{"compound": "CaZn4Se5", "space_group": "P3m1", "method": "HSE", "mean atomic volume [A^3/atom]": 24.2}
{"compound": "FeRh2Se4", "space_group": "C2/m", "method": "r²SCAN", "mean atomic volume [A^3/atom]": 19.1}
{"compound": "K2Mg2O3", "space_group": "P21/c", "method": "r²SCAN", "mean atomic volume [A^3/atom]": 15.0}
{"compound": "Ru2TaGe", "space_group": "I4/mmm", "method": "r²SCAN", "mean atomic volume [A^3/atom]": 14.7}
{"compound": "CdGaON", "space_group": "Pca21", "method": "r2SCAN+D4", "mean atomic volume [A^3/atom]": 13.3}
{"compound": "La2ON", "space_group": "R-3m", "method": "r²SCAN", "mean atomic volume [A^3/atom]": 17.8}
{"compound": "CdIn5O8", "space_group": "F-43m", "method": "r²SCAN", "mean atomic volume [A^3/atom]": 14.0}
{"compound": "α-Y2Si2O7", "space_group": "P-1", "method": "r²SCAN", "mean atomic volume [A^3/atom]": 11.9, "measured": "volume 11.89 Å³/atom (diffraction)"}
{"compound": "Zr2CAs", "space_group": "P63/mmc", "method": "r²SCAN", "mean atomic volume [A^3/atom]": 16.5}
{"compound": "LaGaTe2", "space_group": "R-3m", "method": "r2SCANh", "mean atomic volume [A^3/atom]": 34.9}
{"compound": "HgGa4P4Se", "space_group": "R3m", "method": "r2SCAN+rVV10", "mean atomic volume [A^3/atom]": 21.4}
{"compound": "BaNb2O6", "space_group": "C2221", "method": "r2SCANh", "mean atomic volume [A^3/atom]": 13.7, "measured": "volume 13.76 Å³/atom (diffraction)"}